Calculations on rhombohedral CdIn4As4Se [R3m] with r2SCAN+rVV10 yield a bulk modulus of 59 GPa.
With r²SCAN, we obtain for orthorhombic calcium aluminum germanide Ca3Al2Ge2 [Immm] a bulk modulus of 51 GPa.
Calculations on tetragonal Zn2SiSe4 [I-42m] with r²SCAN yield a bulk modulus of 43 GPa.
Calculations on monoclinic calcium manganese oxide Ca2Mn3O8 [C2/m] with r²SCAN yield a bulk modulus of 147 GPa. In the lab, it shows a bulk modulus of 130 GPa (monoclinic layered, 120 K, high-pressure neutron powder diffraction).
Calculations on tetragonal Cu2MgGeTe4 [I-42m] with r²SCAN yield a bulk modulus of 50 GPa.
Calculations on hexagonal sodium oxide Na2O2 [P-62m] with r²SCAN yield a bulk modulus of 57 GPa.
Calculations on LiV2N3 [Cmcm] with r²SCAN yield a bulk modulus of 118 GPa.
Calculations on HfVF6 [Fm-3m] with r2SCAN+U yield a bulk modulus of 83 GPa.
With r²SCAN, we obtain for Ti2NbPd [P4/mmm] a bulk modulus of 153 GPa.
With r²SCAN, we obtain for Sc2Sb [P4/nmm] a bulk modulus of 77 GPa.
Calculations on trigonal aluminum tin oxide AlSnO3 [P-31m] with r²SCAN yield a bulk modulus of 117 GPa.
Calculations on orthorhombic palladium selenide Pd7Se4 [P21212] with r²SCAN yield a bulk modulus of 120 GPa.
Calculations on tetragonal Mg-Rh-Au compound Mg4Rh3Au [I4/mmm] with r²SCAN yield a bulk modulus of 121 GPa.
With r²SCAN, we obtain for tetragonal sodium magnesium antimonide NaMgSb [P4/nmm] a bulk modulus of 29 GPa.
Calculations on ordered inverse spinel Mn2TiO4 with r2SCAN+U yield a bulk modulus of 156 GPa.
With r²SCAN, we obtain for orthorhombic cesium manganese sulfide Cs2MnS2 [Ibam] a bulk modulus of 22 GPa.
With r²SCAN, we obtain for orthorhombic vanadium gallium carbide V4GaC2 [Cmcm] a bulk modulus of 217 GPa.
Calculations on orthorhombic cobalt boride CoB [Pnma] with r²SCAN yield a bulk modulus of 327 GPa.
Calculations on cubic KBa2IO6 [Fm-3m] with r²SCAN yield a bulk modulus of 83 GPa.
With r²SCAN, we obtain for monoclinic magnesium nickel oxide Mg2Ni9O13 [Cm] a bulk modulus of 192 GPa.
With r²SCAN, we obtain for 211 MAX phase Ti2AlC a bulk modulus of 147 GPa. Measurements on Ti2AlC (P63/mmc) find a bulk modulus of 144 GPa (polycrystal, ultrasonic speeds of sound).
With r2SCAN+rVV10, we obtain for Cs2TeS4 [C2/m] a bulk modulus of 21 GPa.
With r²SCAN, we obtain for monoclinic KCa5Mg5AlSi12O36 [C2] a bulk modulus of 123 GPa.
Calculations on Mn3(PO4)2 [P21/c] with r2SCAN+U yield a bulk modulus of 90 GPa.
Calculations on Mg2ZnO3 [Imm2] with r2SCAN+rVV10 yield a bulk modulus of 135 GPa.
With r²SCAN, we obtain for cubic Mn-Fe-Co compound MnFe3Co4 [Im-3m] a bulk modulus of 203 GPa.
Calculations on orthorhombic lutetium iron silicide Lu3Fe2Si3 [Cmcm] with r²SCAN yield a bulk modulus of 103 GPa.
Calculations on Li4TiS4 [I-42m] with r²SCAN yield a bulk modulus of 27 GPa.
Calculations on stannite Cu2CdSiTe4 with r2SCAN+rVV10 yield a bulk modulus of 57 GPa.
Calculations on P2-NaCoO2 [P63/mmc] with r2SCAN+rVV10 yield a bulk modulus of 164 GPa.
With r²SCAN, we obtain for monoclinic La-Au-Sn compound LaAuSn2 [P21/m] a bulk modulus of 61 GPa.
With r²SCAN, we obtain for ZnGaAlTe4 [I-4] a bulk modulus of 34 GPa.